Crystal & Symmetry & System & Theory & Remark & Result & experimental value \\
\hline
ZrRh$_2$Si$_2$ & I4/mmm & - & DFT-r2SCAN & - & bulk modulus K 203 GPa & - \\
Pd5Si & C2/m & interstitial F & DFT-PBEsol & - & single-atom fluorine binding energy in the host 0.05 eV; effective volume of one added fluorine atom 14.4 Å^3; change in total magnetization of the cell upon insertion of one F atom 0.00 Bohr magnetons & - \\
Ni$_5$O$_6$ & C2/m & - & r²SCAN+U & - & theoretical density 6.12 g/cc; E$_{compound}$ − E$_{competing}$ phases 55 meV atom⁻¹ & - \\
GaSn$_{15}$O$_{32}$ & Fmmm & - & B3LYP & the magnetic order is undecided & net spin moment 0.02 Bohr magnetons per atom & - \\
La$_3$In$_2$(013) slab & Immm & - & DFT-r2SCAN & - & work function φ 3.02 eV & - \\
trirutile-type MgTa$_2$O$_6$ & - & ion: O, by: vacancy, directions: 3 & a search for hops corrected in HSE06 (with a learned potential, which alone relaxed some or all structures) & - & activation energy for oxygen migration in all three dimensions by the vacancy mechanism, calculated with HSE06 1.43 eV & - \\
Sr$_3$Cu$_4$Ge$_4$(114) slab & Immm & - & r²SCAN+rVV10 & - & surface energy 1.01 J/m^2 & - \\
Ti$_4$Ge$_3$Si(014) slab & P2$_1$/m & - & DFT-PBEsol & - & work function φ 4.39 eV & - \\
ZnSb$_2$O$_6$ & P4$_2$/mnm & - & DFT-HSE06 & - & V/N 11.3 Å³/atom & volume 11.19 Å³/atom (diffraction) \\
NaCaSiO$_3$(OH) & P2$_1$ & - & DFT-r2SCAN & - & theoretical density 2.80 g/cc; E$_{compound}$ − E$_{competing}$ phases -8 meV atom⁻¹; cohesive energy 5.32 eV atom⁻¹ & - \\
beta-Zn2V2O7 & C2/m & - & r²SCAN+U & - & theoretical density 4.30 g/cc; E$_{compound}$ − E$_{competing}$ phases 22 meV atom⁻¹ & - \\
Cu3Au-type La$_3$In(211) slab & - & - & DFT-r2SCAN & - & work function φ 2.94 eV & - \\
Cu$_2$ZnGeTe$_3$Se & Cm & - & HSE06+D3 & - & net spin moment 0.00 Bohr magnetons per atom & - \\
AgHg$_2$InSe$_4$ & Cm & - & r²SCAN+rVV10 & - & theoretical density 6.92 g/cc; E$_{compound}$ − E$_{competing}$ phases 29 meV atom⁻¹; cohesive energy 2.59 eV atom⁻¹ & - \\
Mn$_5$Ge & P-3m1 & - & DFT-r2SCAN & - & formation energy from the elements -0.05 eV atom⁻¹ & - \\
YHfN2 & R-3m & - & DFT-PBEsol & - & formation energy from the elements -1.93 eV atom⁻¹ & - \\